First-principles data

C14 TaCr2 was studied in r2SCAN, where its volume equals 13.7 Å³/atom. When it is measured, the volume is 14.11 Å³/atom (diffraction). Within r2SCAN, hexagonal Ti3VWSi3 in P6_322 is found to have a volume of 14.7 Å³/atom.